- In2Ga2P3Bi [Cmm2]: HISS+SOC calculated minimum direct energy gap 0.265 eV
- Cs1 Cu1 Se1 [Cmcm], +1.2% uniaxial strain parallel to [100]: PBE0+SOC calculated minimum direct energy gap 3.405 eV, strain energy 0.269 meV per atom, uniaxial normal stress (compression negative) 0.192 GPa
- K2NiF4-type barium orthostannate: WC calculated minimum direct energy gap 3.167 eV
- BaAl2O4 [C2], -1.2% uniaxial strain along [001]: HISS calculated minimum direct energy gap 6.764 eV [measured: BaAl2O4 (P63): optical gap 6.5 eV (roughly, at 10 K, by ultraviolet excitation spectroscopy, on a powder)]
- Cd1 Mg2 Se4 Zn1 [P-4m2]: PBEsol+U calculated minimum direct energy gap 1.585 eV
- A-type lanthanum oxide, +1.5% uniaxial strain parallel to [11-20]: optB88-vdW calculated minimum direct energy gap 3.981 eV [measured: La2O3 (C-form, Ia-3): optical gap 5.6 eV (film, onset of strong absorption, UV absorption edge)]
- Hf1 Lu2 Mg1 O6 [R-3]: DD-RSH-CAM calculated minimum direct energy gap 7.267 eV
- C3 In2 N6 [C2/m]: optB88-vdW calculated minimum direct energy gap 1.423 eV
- GeSn3Te3Se [Amm2]: HSE06 calculated minimum direct energy gap 0.208 eV
- Cs1 Rb1 S4 Sc2 [P-6m2]: DSH calculated minimum direct energy gap 4.321 eV
- SrTiF6 (strontium hexafluorotitanate) [R-3m], under biaxial strain of -2.25% in the (0001) plane: HISS calculated minimum direct energy gap 7.646 eV
- Sc2O2S (scandium oxysulfide) [P-3m1], under biaxial strain of +3% in the (0001) plane: sX-LDA calculated minimum direct energy gap 3.574 eV
- Ag2 Ca2 La2 S5 Se1 [Cm]: r²SCAN calculated minimum direct energy gap 1.233 eV
- RbK2InCl4 [P2/m], +1.5% biaxial strain in the (001) plane, other dimensions held: HSE06 calculated minimum direct energy gap 4.442 eV
- LT-zirconium molybdate, +2% uniaxial strain parallel to [010]: PBEsol calculated minimum direct energy gap 3.353 eV
- SrK2S2 [P-3m1]: DD-r2SCANH calculated minimum direct energy gap 4.643 eV